Experimentally, MnPt3 (Cu3Au type, Pm-3m) has an ordered moment of 3.6 μB (for Mn, 77 K, neutron diffraction and magnetization). MnPt3 [No. 194] was studied in hybrid DFT (HSE06), where its density of states N(E) averaged over approximately EF ± 0.2 eV equals 0.456 states/eV per atom, its spin polarization ratio near the Fermi energy equals -5.64 % and its largest atomic spin magnetic moment equals 4.292 Bohr magnetons.

When LaAl2Ge2 (P-3m1) is measured, a = 4.297, c = 7.013 Å (powder, X-ray diffraction). LaAl2Ge2 [No. 164] was studied in DFT-PBEsol, where its lattice parameter a equals 4.269 Å, its cell length c equals 6.953 Å, its volumetric mass density equals 5.116 g/cm3, its avg. NN distance rNN equals 2.657 Å and its mean nearest-neighbour (NN) distance of lanthanum for a coordination number of 6 equals 3.094 Å.

Within r²SCAN+SOC, LaNb2Al4 [No. 139] is found to have a density of states N(E) averaged over approximately EF ± 0.2 eV of 0.798 states/eV per atom.

Within PET-OMat-S (machine-learned potential), P substituting for B in Mg2Ir5B2Ge [No. 127] (1 in 8) is found to have a substitution energy of 0.88 eV.

Within DFT-PBEsol, neutral antisite B on the Al sublattice (site 1 of 5) in Al5BN3As3 [No. 156] (48-atom cell, from the pure elements) is found to have a defect formation enthalpy ΔHf of 3.12 eV.

A (100) slab of NbRu3 [No. 139] (5.8 Å film) was studied in r²SCAN+SOC (remark: doubtful: it includes the strain energy of another functional's geometry), where its surface energy equals 2.96 J/m².

Within DFT (r2SCAN), neutral antisite Al on the Pt sublattice in Pt2CuAl [No. 123] (32-atom cell, from the pure elements) is found to have a defect formation enthalpy ΔHf of 0.73 eV.

Within PET-MAD-S 1.6 (machine-learned potential), a (100) slab of Ag2CdGeS4 [No. 121] (13.9 Å film) is found to have a surface energy of 0.67 J/m².

A (010) slab of MgY3Pd2CuAl2 [No. 38] (12.3 Å film) was studied in DFT-PBEsol, where its calculated bandgap equals 0.00 eV.

Within DFT (r2SCAN), a (100) slab of BaHAt [No. 129] (7.1 Å film) is found to have an electron affinity (EA) of 1.47 eV.

Au substituting for Si in Co2HfSi2 [No. 139] (1 in 10) was studied in SevenNet-0 (machine-learned potential), where its substitution energy equals 2.22 eV.

When MnPd3 (I4/mmm) is measured, the ordered moment is 4 μB (for Mn, give or take 0.2, by neutron diffraction, on a polycrystal). Within DFT-PBEsol, MnPd3 [No. 194] is found to have a density of states N(E) averaged over approximately EF ± 0.4 eV of 1.054 states/eV per atom, a spin polarization ratio near the Fermi energy of 13.66 % and a largest atomic spin magnetic moment of 3.941 Bohr magnetons.

Within PET-OMat-S (machine-learned potential), ordered CoSi0.25Ge0.75 [No. 8] is found to have a volume of 13.0 Å^3/atom.

Within PET-MAD-S 1.6 (machine-learned potential), W substituting for Ba in trigonal BaSi2 [P-3m1] (1 in 9) is found to have a substitution energy of 4.06 eV.

Within DFT (r2SCAN), Cr substituting for Al (next to 6 Al and 8 Ru) in Ru2Al3 [No. 139] (1 in 15) is found to have a density of states N(E) averaged over approximately EF ± 0.4 eV of 0.367 states/eV per atom, a spin polarization ratio near the Fermi energy of 15.30 %, a M_tot per cell of 2.608 Bohr magnetons and a largest atomic spin magnetic moment of 2.666 Bohr magnetons.

A (110) slab of Ta2S3 [No. 11] (11.4 Å film) was studied in hybrid DFT (HSE06) (remark: doubtful: the gap is so narrow that the bands may be crossed or inverted), where its calculated minimum direct energy gap equals 0.152 eV.

The (100) surface of Nb2Au [P4/nmm] (8.4 Å film) was studied in hybrid DFT (HSE06), where its workfunction equals 3.67 eV.

Ag3AsSe4 [No. 31] was studied in DFT (r2SCAN), where its G_VRH equals 11.08 GPa, its VRH Young's modulus equals 30.25 GPa, its Poisson's ratio (Hill) equals 0.365, its longitudinal acoustic velocity (polycrystalline average) equals 2.983 km s⁻¹, its S-wave velocity of the polycrystalline material equals 1.374 km s⁻¹ and its Debye temperature from elastic wave velocities equals 157.1 K.

Within PET-MAD-S 1.6+D3(BJ) (machine-learned potential), a two-dimensional (2D) nanosheet of CrS2 [No. 160] (3 layers) is found to have a cleaving energy of 0.43 J/m².

Hg3InGa2Te3I3 [No. 157] was studied in r²SCAN+D3(BJ), where its formation energy from the elements equals -0.46 eV atom⁻¹.

Within MACE-MPA-0 (machine-learned potential), a neutral Ca vacancy defect in Ca2NbN3 [No. 36] (36-atom cell, from the pure elements) is found to have a defect formation enthalpy ΔHf of 5.02 eV.

Within r²SCAN+rVV10, Ti2CrZn [No. 123] is found to have a density of states N(E) averaged over approximately EF ± 0.2 eV of 0.913 states/eV per atom and a mean magnitude of the group velocity on the Fermi surface of 2.856 10⁵ m/s.

Sn substituting for P (site 2 of 2) in Al2NP [No. 156] (1 in 8) was studied in N12 (remark: doubtful: it includes the strain energy of another functional's geometry), where its substitution energy equals 2.70 eV.

Within DFT (r2SCAN), a (010) slab of CsRbAuP [No. 40] (19.0 Å film) is found to have a workfunction of 1.94 eV.

eta-carbide-type Ti4Cu2O was studied in hybrid DFT (HSE06), where its density of states N(E) averaged over approximately EF ± 0.4 eV equals 0.344 states/eV per atom, its spin polarization ratio near the Fermi energy equals -13.83 % and its largest atomic spin magnetic moment equals 0.481 Bohr magnetons.

Within HSE12s, a (100) slab of SrAuIn [No. 62] (7.7 Å film) is found to have a density of states N(E) averaged over approximately EF ± 0.2 eV of 0.619 states/eV per atom.

Within HISS+SOC, a (010) slab of Y3CoTe [No. 11] (3.9 Å film) is found to have a density of states N(E) averaged over approximately EF ± 0.2 eV of 0.611 states/eV per atom.

A (110) slab of MgY2F8 [No. 12] (11.0 Å film) was studied in r²SCAN+D3(BJ)+SOC, where its calculated bandgap equals 7.24 eV.

A sheet of TaWReS6 [Cm] (1 layer) was studied in rVV10, where its formation energy from the elements equals -0.85 eV atom⁻¹.

Within DFT-PBEsol, neutral antisite Mg on the Al sublattice in Mg4La5Al [No. 123] (40-atom cell, from the pure elements) is found to have a defect formation enthalpy ΔHf of 0.45 eV.

A (100) slab of W2IrRh [No. 139] (5.8 Å film) was studied in r²SCAN+D3(BJ), where its surface energy equals 4.08 J/m².

Within DFT-PBEsol, Sc4FeBi [No. 15] is found to have a formation energy from the elements of -0.39 eV atom⁻¹.